AuGaZr6 (Pm-3, No. 200) by r2SCAN meta-GGA -> cell volume per atom 20.8 Å³ per atom
As2KTa (I-42d, No. 122), +1.6% biaxial strain in the (001) plane by HSE06 hybrid DFT (remark: without LO-TO splitting) -> highest phonon wavenumber at q = 0 (without LO–TO splitting) 303 1/cm
Cu2Ge (Fm-3m, No. 225) by HSE06 hybrid DFT -> average DOS within approximately ±0.2 eV of the Fermi level 0.317 states/eV per atom, mean carrier speed at the Fermi energy 12.47 10⁵ m/s
CoNiRu2Y8 (P422, No. 89) by r2SCAN meta-GGA -> formation energy per atom -0.21 eV/atom
NSe (C2/c, No. 15) by rVV10 (remark: without LO-TO splitting) -> highest phonon wavenumber at q = 0 (without LO–TO splitting) 747 1/cm
CGe4Sn3 (P3m1, No. 156), at 6 GPa by HSE06 hybrid DFT -> cell volume per atom 22.2 Å³ per atom
MgGa2SiN4 (I-42m), +1.5% biaxial strain in the (001) plane by r2SCAN0 -> calculated minimum vertical band gap 5.223 eV
GeO4Sr2 (Ama2, No. 40) by r2SCAN meta-GGA -> cell volume per atom 15.5 Å³ per atom
RbCsZn2P2 (P-3m1) by r2SCAN+rVV10 -> calculated energy gap 0.77 eV
IrLiO6Rb2 (Fm-3m, No. 225) by DFT (PBEsol) -> extinction coefficient at 193 nm 1.182
Pb3Se2Te2Zn (R-3m, No. 166) by PET-OMAD-S (machine-learned potential) -> cell volume per atom 27.9 Å³ per atom
AsCa2Cu2P (P-6m2, No. 187), +1.6% uniaxial strain along [1-100], other dimensions held by DFT (PBEsol) -> calculated energy gap 0.00 eV
CSe2 (Cmce), at 6 GPa by PBEsol+D3(BJ) -> calculated energy gap 0.23 eV
Cd2HgSSe2 (Cm, No. 8) by DFT (PBEsol) -> G_H 15.06 GPa, modulus of elasticity (Hill average) 41.34 GPa, highest phonon frequency at q = 0 for the cell used in the calculation 266.7 1/cm, Poisson's ratio (Hill) 0.373, longitudinal sound velocity v_l (polycrystalline) 3.442 km/s, transverse acoustic velocity v_T in polycrystalline form 1.550 km/s
hcp Ni (P63/mmc) by r2SCAN+rVV10 -> calculated energy gap 0.00 eV [experiment: Ni (Fm-3m): band gap = 0 eV (a metal, no gap)]
Au4In7Cu (P-43m) by PET-OMAD-S (machine-learned potential) -> G_H 9.88 GPa, modulus of elasticity (Hill average) 28.35 GPa, elastic constant C11 88.51 GPa, elastic constant C12 64.53 GPa, elastic constant C44 8.68 GPa, Poisson's ratio (Hill) 0.435
In7AlN4P4 (P3m1) by PET-OMat-S (machine-learned potential) -> lowest zone-center optical phonon frequency (negative if imaginary) 25.73 1/cm
CaFS (C2/m, No. 12) by HSE06 hybrid DFT -> lowest zone-center optical phonon frequency (negative if imaginary) 89.88 1/cm
MgCrBr6 (R-3) by HSE06 hybrid DFT (remark: without LO-TO splitting) -> highest phonon wavenumber at q = 0 (without LO–TO splitting) 244 1/cm
AuCu3 (P6_3/mmc, No. 194) by r2SCAN meta-GGA -> average DOS within approximately ±0.2 eV of the Fermi level 0.314 states/eV per atom
beta-O3Te, +1.6% biaxial strain in the (10-10) plane, other dimensions held by DFT (PBEsol) (remark: doubtful) -> relative permittivity ε_r (electronic contribution, averaged over directions) 5.527, zero-frequency electronic refractive index (directional average) 2.351
BeCdHP (P3m1, No. 156) by r2SCAN meta-GGA -> calculated energy gap 0.00 eV
AgAlZr6 (P4/mmm, No. 123) by HSE06 hybrid DFT -> average DOS within approximately ±0.2 eV of the Fermi level 0.848 states/eV per atom, G_H 43.34 GPa, modulus of elasticity (Hill average) 113.8 GPa, elastic constant C11 150.6 GPa, elastic constant C12 73.05 GPa, elastic constant C13 78.81 GPa
CsI2In (C2/c, No. 15) by DFT (PBEsol) (remark: doubtful) -> electron effective mass 0.45 m_0